Simulation summary

ordered Ta0.5Nb0.5Os3 [#187]; r²SCAN; calculated band gap 0.00 eV
PtWCl6 [P-1]; r2SCAN+rVV10; calculated band gap 0.67 eV
ordered Ta0.5Nb0.5SiN3 [#60]; r²SCAN; calculated band gap 2.04 eV
Ti3Mn3GaSi2 [#189]; PBEsol; calculated band gap 0.00 eV
MgB2C2 [#58]; HSE06; calculated band gap 2.25 eV
RhHfO2(BO3) [#9]; r²SCAN; calculated band gap 1.67 eV
CsMnIrH6 [#198]; r²SCAN; calculated band gap 2.63 eV
Mn2HfSnO6 [#146]; r2SCAN+U+rVV10; calculated band gap 2.18 eV
K3SmSb2 [#72]; HSE06 (remark: 4f levels left out); calculated band gap 1.75 eV
Cs2AgAu [#225]; r²SCAN; calculated band gap 0.41 eV
BaMn3FeF11 [P63]; PBE0; calculated band gap 3.50 eV
LuCuO3 [#62]; HSE06; calculated band gap 1.78 eV
MgSn(BO3)2 [#148]; an optimally tuned hybrid with spin-orbit coupling; calculated band gap 7.30 eV
GaSb3O6 [#2]; r²SCAN; calculated band gap 3.04 eV
Pt2TiGe [#25]; r²SCAN; calculated band gap 0.00 eV
Sr2LaCoO5 [Pna21]; HSE06; calculated band gap 3.14 eV
YRuO4 [#13]; HSE06; calculated band gap 2.52 eV
SrHfS4 [#4]; HSE06; calculated band gap 1.90 eV
Ba2Zr3S8 [C2/m]; HSE06; calculated band gap 2.38 eV
guanajuatite (Bi2Se3); HSE06; calculated band gap 1.53 eV [measured: Bi2Se3 (rhombohedral tetradymite, R-3m): band gap = 0.22 eV (10 K, luminescence)]
Ga3Al5O12 [P-1], no spin; r2SCANh; calculated band gap 6.28 eV
Ta2FeB2 [#127]; r²SCAN; calculated band gap 0.00 eV
Mg2ScNbO6 [R3]; HSE06; calculated band gap 5.40 eV
Ba3RhAs3 [#173]; r²SCAN; calculated band gap 0.00 eV